1. alpha-Ga2O3 (R-3c), at 12 GPa: PBEsol lattice constant a 4.935 Å, lattice constant c 13.18 Å, density 6.718 g/cm³, mean distance to the nearest neighbour 1.900 Å, shortest distance from Ga to its first shell of neighbours 1.900 Å, longest distance from Ga to its first shell of neighbours 2.048 Å [measured: Ga2O3 (R-3c) at ambient pressure: a = 4.982, c = 13.433 Å (powder); Ga2O3 (α, R-3c) at ambient pressure: density = 6.44 g/cm³ (X-ray density)]